Computed values

1. tetragonal tungsten disilicide (I4/mmm): DFT (LDA) K<sub>0</sub> 239 GPa; vs measured: bulk modulus 222 GPa
2. FeMnO<sub>8</sub>S<sub>2</sub> (Amm2), 2:2 superlattice: PBE+U conduction-band effective mass 8.12 m_0
3. CuAu-ordered Al<sub>0.5</sub>Ga<sub>0.5</sub>N (P-4m2), 1:1 superlattice: DFT-PBEsol calculated band-gap energy 2.78 eV
4. ThAg2 (P6/mmm): r2SCAN+D3(BJ) atomic volume 22.4 Å³/atom; vs measured: volume 22.65 Å³/atom (diffraction)
5. GaSe (gallium selenide), two-dimensional (2D) nanosheet, bilayer, 0° twist, Se at the hollow site: PBE+D3(BJ) length of lattice vector a 3.778 Å, mean distance to the closest neighbouring atom 2.468 Å, distance between the outermost atomic planes 12.79 Å, centre-to-centre interlayer spacing 7.960 Å
6. InGaSeTe, sheet, two layers, parallel, Se over a hollow: rev-vdW-DF2 adhesion energy between the two layers 0.251 J/m^2
7. BeCSSi, two-dimensional (2D) nanosheet: PBE+D3(BJ) formation energy 0.18 eV per atom
8. CNZr<sub>2</sub> (C2/m): PET-MAD-S 1.6 (machine-learned potential) atomic volume 12.6 Å³/atom
9. MnCoPt2Pd2Ni2 (Pmmm), 2 + 2 superlattice: DFT-PBEsol density 13.30 g/cm^3, mean distance to the closest neighbouring atom 2.608 Å, length of lattice vector a 3.619 Å, length of lattice vector b 3.774 Å, c-axis length 15.25 Å, mean Mn–neighbor distance (12 nearest neighbors) 2.656 Å
10. ordered In<sub>0.5</sub>Al<sub>0.5</sub>N (P3m1): PET-OMAD-S (machine-learned potential) formation energy -0.65 eV per atom
11. PbI<sub>2</sub> (lead iodide), two-dimensional (2D) nanosheet, bilayer, parallel stacking, I above subsurface I: HSE03 ionization potential (IP) 6.67 eV
12. CuNi (P-3m1): DFT-PBE density 8.894 g/cm^3, mean distance to the closest neighbouring atom 2.498 Å, length of lattice vector a 2.516 Å, c-axis length 8.328 Å, mean Ni–neighbor distance (12 nearest neighbors) 2.514 Å
13. ordered BaTe<sub>0.25</sub>Se<sub>0.75</sub> (Pm-3m): DFT-PBE orientationally averaged effective hole mass (harmonic average) 0.428 m_0
14. rutile vanadium dioxide (P4<sub>2</sub>/mnm): DFT-PBEsol net magnetization 0.33 μB per atom
15. CFY<sub>2</sub> (R-3m): PET-MAD-S 1.6 (machine-learned potential) atomic volume 16.5 Å³/atom
16. ordered Zr<sub>0.5</sub>Ti<sub>0.5</sub>Se<sub>2</sub> (P-3m1), 1:1 superlattice: PBE+D3(BJ) atomic volume 22.3 Å³/atom; vs measured: Zr0.5Ti0.5Se2 (P2/m): volume 23.13 Å³/atom (diffraction)
17. AsBrZr, two-dimensional (2D) nanosheet, bilayer, 0° twist, As atop Br: PBE+D3(BJ) (remark: doubtful) electron affinity χ 3.60 eV
18. Zr4S4SeTe3 (Cm): DFT-r2SCAN density of states N(E) averaged over approximately E<sub>F</sub> ± 0.4 eV 0.135 states/eV per atom
19. ordered GaSb<sub>0.5</sub>As<sub>0.5</sub> (P-4m2), 2:2 superlattice: DFT-PBE (remark: doubtful: the k-mesh, or the interpolation on it, may be too coarse) K<sub>0</sub> 52 GPa
20. MoSe<sub>8</sub>Ti<sub>2</sub>W (P-6m2), 2:2 superlattice: rev-vdW-DF2 density of states N(E) averaged over approximately E<sub>F</sub> ± 0.4 eV 0.325 states/eV per atom
21. GeSi<sub>3</sub>Ta<sub>2</sub>Zr<sub>2</sub> (Pm): DFT (LDA) density of states N(E) averaged over approximately E<sub>F</sub> ± 0.4 eV 0.461 states/eV per atom
22. ordered In<sub>0.5</sub>Ga<sub>0.5</sub>Se, two-dimensional (2D) nanosheet, 2L, θ = 180°, Se-over-hollow registry: r2SCAN+D3(BJ) (remark: doubtful) electron affinity χ 4.22 eV
23. InSScTe<sub>2</sub>, two-dimensional (2D) nanosheet: PBE+D2 (remark: doubtful: it includes the strain energy of another functional's geometry) formation energy -0.76 eV per atom
24. HfVSiGe (Pmm2): WC density of states N(E) averaged over approximately E<sub>F</sub> ± 0.4 eV 0.779 states/eV per atom
25. CoTe<sub>2</sub> (cobalt ditelluride), two-dimensional (2D) nanosheet: DFT (LDA) density of states N(E) averaged over approximately E<sub>F</sub> ± 0.2 eV 0.646 states/eV per atom
26. Mo<sub>2</sub>N<sub>4</sub>TiZr (Pmm2), 2:2 superlattice: DFT (LDA) formation energy -1.33 eV per atom
27. FeNiPt<sub>2</sub> (Pmmm): AM05 net magnetization 1.02 μB per atom
28. Cd4Zn2Se3S3 (Pc), 2 + 2 superlattice: DFT-PBEsol conduction-band effective mass 0.09 m_0
29. Hf3Ti (P4/mmm): DFT-PBE formation energy 0.09 eV per atom
30. BSb (boron antimonide), two-dimensional (2D) nanosheet: LDA+SOC electron affinity χ 4.41 eV
31. BrPZn<sub>2</sub>, two-dimensional (2D) nanosheet, two monolayers in the same orientation, bromine above bromine: DFT-HSE06 calculated E<sub>g</sub>^dir 0.957 eV
32. BCNi<sub>2</sub> (Pbcm), 2:2 superlattice: MACE-MPA-0 (machine-learned potential) formation energy 0.18 eV per atom